First-principles data

| Compound | Symmetry | Method | Remark | Formation energy [eV per atom] | measured |
|---|---|---|---|---|---|
| Er2Ir3Ga intermetallic | R-3m | r²SCAN | - | -1.03 | - |
| Ti3Al intermetallic | P63/mmc | r2SCAN+SOC | doubtful: it includes the strain energy of another functional's geometry | -0.31 | formation enthalpy = -100 kJ/mol |